{"compound": "Ge4Lu3Sc", "space_group": "Cm, no. 8", "method": "HSE12", "density of electronic states g(E) within roughly 0.2 eV on either side of the Fermi level [states/eV per atom]": 0.340}
{"compound": "CoPt5Cu4", "space_group": "P4/mmm", "method": "DFT-r2SCAN", "length of lattice vector a [angstrom]": 2.738, "lattice parameter c [angstrom]": 17.96, "density ρ [g/cc]": 15.89, "average nearest-neighbor distance [angstrom]": 2.634}
{"compound": "CdGeMg2S4", "space_group": "Cm, no. 8", "system": "+2% biaxial strain in the (001) plane", "method": "r²SCAN+rVV10", "length of lattice vector a [angstrom]": 5.423, "unit-cell edge length b [angstrom]": 5.410, "lattice parameter c [angstrom]": 10.57, "density ρ [g/cc]": 3.877, "average nearest-neighbor distance [angstrom]": 2.527, "shortest Ge nearest-neighbour distance [angstrom]": 2.456}
{"compound": "BiCl6Sc", "space_group": "R-3, no. 148", "method": "PET-OMat-S+D3(BJ) (machine-learned potential)", "remark": "without LO-TO splitting", "ω_max(Γ) [1/cm]": 302}
{"compound": "F3Ge3O4Sb", "space_group": "P1, no. 1", "system": "on the lattice of Ge3PO4F3", "method": "DFT-PBEsol", "average nearest-neighbor distance [angstrom]": 1.890, "average of the 4 shortest interatomic distances from the Sb site [angstrom]": 1.906}
{"compound": "GaPdRhTi", "space_group": "F-43m, no. 216", "method": "OFR2", "density of electronic states g(E) within roughly 0.2 eV on either side of the Fermi level [states/eV per atom]": 0.813, "average band velocity magnitude at E_F [10⁵ m/s]": 2.841}
{"compound": "AlCFe2Ru", "space_group": "P4/mmm, no. 123", "method": "PBEsol+SOC", "density of electronic states g(E) within roughly 0.2 eV on either side of the Fermi level [states/eV per atom]": 0.906, "largest local magnetic moment (spin contribution) [μ_B]": 1.468, "maximum absolute site-resolved orbital moment m_orb [μ_B]": 0.027}
{"compound": "Mo5NbTa2", "space_group": "I4/mmm, no. 139", "method": "MS-PBEl", "density of electronic states g(E) within roughly 0.2 eV on either side of the Fermi level [states/eV per atom]": 0.523}
{"compound": "C8O4S2", "space_group": "Pca21", "method": "mBJ", "theoretical band-gap energy [eV]": 2.45}
{"compound": "CCl6In4O", "space_group": "R3m, no. 160", "method": "r²SCAN+D3(BJ)", "heat of formation [eV per atom]": -0.94}
{"compound": "O6ReSrTe", "space_group": "P312, no. 149", "method": "DFT-PBEsol", "net magnetization [μ_B/atom]": 0.11}
{"compound": "ScNi2", "space_group": "Fd-3m", "system": "at 5 GPa", "method": "r²SCAN+rVV10", "cell volume per atom [Å³ per atom]": 12.9, "experimental value": "ScNi2 (Fd-3m) at ambient pressure: volume = 13.84 Å³/atom (diffraction)"}
{"compound": "Na3SeO4F", "space_group": "I4/mcm", "method": "HSE06@PBE", "theoretical band-gap energy [eV]": 5.65}
{"compound": "Ru2Co4Cu", "space_group": "R3m", "method": "optPBE-vdW", "remark": "doubtful: it includes the strain energy of another functional's geometry", "heat of formation [eV per atom]": 0.20}
{"compound": "Ge6Se5Te", "space_group": "C2/m, no. 12", "system": "at 4 GPa", "method": "DFT-r2SCAN", "cell volume per atom [Å³ per atom]": 21.6}
{"compound": "Au8Hf", "space_group": "I4/mmm, no. 139", "method": "MACE-MPA-0 (machine-learned potential)", "cell volume per atom [Å³ per atom]": 18.3}
{"compound": "CrV2Te4", "space_group": "C2/m", "method": "optPBE-vdW", "net magnetization [μ_B/atom]": 0.41}
{"compound": "C2H6Hg2O6S2", "space_group": "C2/c, no. 15", "system": "at 1.5 GPa", "method": "r²SCAN+D3(BJ)", "remark": "without LO-TO splitting", "ω_max(Γ) [1/cm]": 3188}
{"compound": "MoPtTi", "space_group": "Cmmm, no. 65", "method": "DFT-PBEsol", "heat of formation [eV per atom]": -0.45}
{"compound": "lanthanum iron oxide", "space_group": "R-3c, no. 167", "system": "spins parallel", "method": "DFT-PBEsol", "net magnetization [μ_B/atom]": 0.57, "experimental value": "LaFeO3 (orthorhombic perovskite, Pnma): saturation moment per atom = 0.0088 μB (single crystal, in a saturating field, weak ferromagnetic moment of canted antiferromagnet, bulk)"}
{"compound": "vanadium digermanide", "space_group": "P6222, no. 180", "system": "+3.6% biaxial strain in the (11-20) plane", "method": "DFT-PBEsol", "density of electronic states g(E) within roughly 0.2 eV on either side of the Fermi level [states/eV per atom]": 0.699, "strain energy [meV per atom]": 37.64, "average of the two in-plane principal stresses (tension taken as positive) [GPa]": 10.84}
{"compound": "CdSSe2Te3Zn5", "space_group": "Pm, no. 6", "system": "on the lattice of MgZn5STe3Se2", "method": "GLLB-SC", "orientationally averaged effective hole mass (harmonic average) [m_0]": 0.280}
{"compound": "ordered Hf0.75Zr0.25O2", "space_group": "Amm2, no. 38", "system": "+1% biaxial strain in the (001) plane", "method": "TM", "theoretical band-gap energy [eV]": 4.27}
{"compound": "SnSi7C3Ge5", "space_group": "R3m", "system": "+0.75% shear strain between [1-100] and [11-20]", "method": "GFN1-xTB (tight binding)", "density of electronic states g(E) within roughly 0.4 eV on either side of the Fermi level [states/eV per atom]": 0.110}
{"compound": "CuWO3F2", "space_group": "P21/m", "system": "at 4 GPa", "method": "DFT-r2SCAN", "cell volume per atom [Å³ per atom]": 12.2}
{"compound": "Bi2FeHf3Zr3", "space_group": "P-62m, no. 189", "method": "DFT-r2SCAN", "density of electronic states g(E) within roughly 0.2 eV on either side of the Fermi level [states/eV per atom]": 0.885}
{"compound": "ordered Cd0.5Zn0.5Te", "space_group": "Pm, no. 6", "method": "optPBE-vdW", "average electron effective mass [m_0]": 0.07}
{"compound": "CdAlAsTe", "space_group": "R3m", "method": "SevenNet-l3i5 (machine-learned potential)", "B_0 [GPa]": 47}
{"compound": "Ag2Al3", "space_group": "I4/mmm, no. 139", "method": "PET-OMat-S (machine-learned potential)", "cell volume per atom [Å³ per atom]": 17.4}
{"compound": "C26H28N4O2", "space_group": "P21/c, no. 14", "system": "at 1 GPa", "method": "r²SCAN+D3(BJ)", "remark": "without LO-TO splitting", "ω_max(Γ) [1/cm]": 3238}
{"compound": "Fe4CoPd2Ni", "space_group": "I4/mmm", "system": "+1.2% biaxial strain in the (001) plane", "method": "DFT-PBEsol", "length of lattice vector a [angstrom]": 5.211, "lattice parameter c [angstrom]": 7.161, "density ρ [g/cc]": 9.460, "average nearest-neighbor distance [angstrom]": 2.569, "shortest Pd nearest-neighbour distance [angstrom]": 2.569, "longest Pd–neighbour distance in the first coordination sphere [angstrom]": 2.605}
{"compound": "Ca5Au4Ga", "space_group": "P4/mmm", "method": "SevenNet-0 (machine-learned potential)", "remark": "without LO-TO splitting", "ω_max(Γ) [1/cm]": 166}